DFT results

C (space group #166) by rev-vdW-DF2 -> volume 9 Å³/atom [experiment: C (Fd-3m): volume 5.67 Å³/atom (diffraction)]
La<sub>2</sub>O<sub>7</sub>TiZr (space group #36), -2% axial strain in the [100] direction by MACE-MPA-0 (machine-learned potential) -> volume 14 Å³/atom
La<sub>2</sub>MgO<sub>4</sub> (space group #139), biaxial ε<sub>∥</sub> = -0.8%, (001) plane by DFT-r2SCAN -> volume 13 Å³/atom
BaNbO<sub>6</sub>SrZr (space group #99) by DFT (LDA) -> volume 14 Å³/atom
HfO2 (space group Pca21), -3.6% biaxial strain in the (001) plane by RPBE -> volume 11 Å³/atom [experiment: unstrained HfO2 (P21/c): volume 11.53 Å³/atom (diffraction)]
Mg<sub>2</sub>O<sub>6</sub>SiTi (space group #146), under 9 GPa pressure by RPBE -> volume 10 Å³/atom
HfO<sub>4</sub>Ti (space group #119), biaxial ε<sub>∥</sub> = +1%, (001) plane by DFT-PBEsol -> volume 13 Å³/atom
AlCo (space group #12), biaxial ε<sub>∥</sub> = -1%, (010) plane by DFT-PBE -> volume 12 Å³/atom
As<sub>4</sub>Ga<sub>5</sub>P (space group #82), biaxial ε<sub>∥</sub> = +1.5%, (001) plane by DFT-PBE -> volume 24 Å³/atom
As<sub>3</sub>GaIn<sub>2</sub> (space group #8), atomic ordering with Cm symmetry by DFT-PBE -> volume 28 Å³/atom
Li2InSn (space group Fm-3m), at 8 GPa by DFT-r2SCAN -> volume 17 Å³/atom
N<sub>2</sub>ScY (space group #12), atomic ordering with R-3m symmetry by PET-OMat-S (machine-learned potential) -> volume 13 Å³/atom
Ba<sub>3</sub>H<sub>7</sub>Re (space group #194) by DFT-PBE -> volume 19 Å³/atom
Cu<sub>2</sub>PtRh (space group #156) by DFT-PBE -> volume 14 Å³/atom
zinc-blende InSb (space group F-43m) by DFT-PBEsol -> volume 35 Å³/atom [experiment: volume 34.12 Å³/atom (diffraction)]
Mo<sub>3</sub>W<sub>4</sub> (space group #12) by DFT-PBEsol -> volume 16 Å³/atom